DFT results

MACE-MPA-0+D3(BJ) (machine-learned potential) run on Sc₄Pb₂BaO₉ in R3̄m finished: formation energy = -3.01 eV/atom
LDA run on H2MnSeO5 in C2/c, neutral Mn vacancy, 36-atom cell (remark: not the ground state) finished: total spin moment ms of the cell = 13 Bohr magnetons, maximum site-projected spin moment = 4.620 Bohr magnetons
PBEsol run on orthorhombic perovskite SnSrO₃ in Pnma, Rb-on-Sr substitution (Rb_{Sr}), site fraction 1/8 (remark: doubtful) finished: total spin moment ms of the cell = 0.175 Bohr magnetons, maximum site-projected spin moment = 0.022 Bohr magnetons
BEEF-vdW run on Ni₄MnCr in Amm2 (remark: doubtful) finished: magnetization M = 0.29 μB/atom
r2SCAN+SOC run on Ag₈Rh in I4/mmm finished: density of electronic states g(E) within roughly 0.4 eV on either side of the Fermi level = 0.409 states/eV per atom
HSE06+D3(BJ) run on beta-InSe in P63/mmc, Sc substituting for In, 1 in 16 finished: calculated maximum gap around the Fermi energy = 1.108 eV, calculated energy gap between occupied and unoccupied states = 1.108 eV [experiment: undoped InSe (P63/mmc): band gap = 1.34 eV (single crystal, 17 K, optical absorption edge)]
vdW-DF2 run on Bi₂Sr₂O₂Te₃ in C2/m finished: calculated direct band gap = 1.242 eV
r2SCAN run on Mo in Im3̄m, substitutional Si dopant (Si_{Mo}), site fraction 1/32 finished: length of lattice vector a = 3.144 Å, mean dopant–neighbour distance over the 8 closest atoms = 2.737 Å, relative variation of the volume per atom = -0.681 %
HISS run on Ti2MoMn3, (110) film, about 8 Å thick, with Re for the outermost Mn finished: calculated band gap = 0.00 eV
optB86b-vdW run on PtVHf₂ (110) surface in P4/mmm, 4.6 Å thick finished: work function = 4.12 eV
LDA run on SnIn₂Ag₈ in C2/m (remark: doubtful: it includes the strain energy of another functional's geometry) finished: formation energy = -0.01 eV/atom
optB88-vdW run on NbPd5Ag2 in I4/mmm finished: density of electronic states g(E) within roughly 0.4 eV on either side of the Fermi level = 0.493 states/eV per atom
r2SCAN run on BaIrPtO6 in P312, (11-20) surface, 7.9 Å film finished: E_surf = 1.12 J m⁻²
PBEsol run on RuCr₄ (100) surface in I4/m, 9.6 Å thick finished: E_surf = 3.30 J m⁻²
r2SCAN+rVV10 run on Ni₂H (101̄0) surface in P3̄m1, 10.9 Å thick finished: magnetization M = 0.31 μB/atom
r2SCAN run on IrLi₆KO₆ in R3̄m, neutral Li vacancy (V_{Li}), 28-site supercell, all Δμ = 0 relative to the elemental phases finished: formation energy E_f = 2.61 eV